{"compound": "ZrReSe4", "space_group": "P-1", "system": "neutral Se interstitial, 36-atom cell", "method": "HSE06+D3(BJ)", "density of states N(E) averaged over approximately EF ± 0.4 eV [states/eV per atom]": 0.262}
{"compound": "orthorhombic Ge2 Sb1 Zr5", "space_group": "Fmmm, no. 69", "system": "neutral Zr self-interstitial, 32-atom simulation cell", "method": "r²SCAN+SOC", "density of states N(E) averaged over approximately EF ± 0.4 eV [states/eV per atom]": 0.700}
{"compound": "hexagonal Ba1 Pd6 Sb4", "space_group": "P6̄m2, no. 187", "system": "Bi at the Sb position (9-fold site), substituted fraction x = 1/12", "method": "r²SCAN+rVV10", "density of states N(E) averaged over approximately EF ± 0.4 eV [states/eV per atom]": 0.457}
{"compound": "CaScB4", "space_group": "P6/mmm", "system": "Lu substituting for Sc, 1 in 4", "method": "HSE06", "density of states N(E) averaged over approximately EF ± 0.4 eV [states/eV per atom]": 0.163}
{"compound": "dolerophanite (Cu₂SO₅)", "lab value": "ordered moment 0.86 μB (monoclinic dolerophanite, for Cu, 1.5 K, neutron powder diffraction)", "method": "PBEsol", "density of states N(E) averaged over approximately EF ± 0.4 eV [states/eV per atom]": 0.332, "spin polarization around the Fermi energy [%]": -27.17, "maximum local spin moment [μ_B]": 0.410}
{"compound": "Nb2Pd", "space_group": "P4/nmm", "method": "HSE06", "density of states N(E) averaged over approximately EF ± 0.4 eV [states/eV per atom]": 0.636}
{"compound": "tetragonal Ca1 P2 Ru2", "space_group": "I4/mmm, no. 139", "system": "Mg at the Ca position, substituted fraction x = 1/5", "method": "HSE06", "density of states N(E) averaged over approximately EF ± 0.4 eV [states/eV per atom]": 0.229}
{"compound": "rhombohedral Cr1 O2 Sn1", "space_group": "R3̄m, no. 166", "system": "neutral vacant O site, 28-atom simulation cell", "method": "HSE06", "density of states N(E) averaged over approximately EF ± 0.4 eV [states/eV per atom]": 0.121, "spin polarization around the Fermi energy [%]": 0.31, "total spin moment per cell [μ_B]": 20.63, "maximum local spin moment [μ_B]": 2.655}